Benchmark for TbSF (P4/nmm)

### Volume
| source | value | notes |
|---|---|---|
| DFT-r2SCAN | 16.32 Å³/atom | calculated |
| DFT-PBEsol | 15.99 Å³/atom | calculated |
| DFT-PBE | 16.63 Å³/atom | calculated |
| SevenNet-0 (machine-learned potential) | 16.59 Å³/atom | calculated |
| PBEsol+U | 16.13 Å³/atom | calculated |
| experiment | 16.55 Å³/atom | diffraction |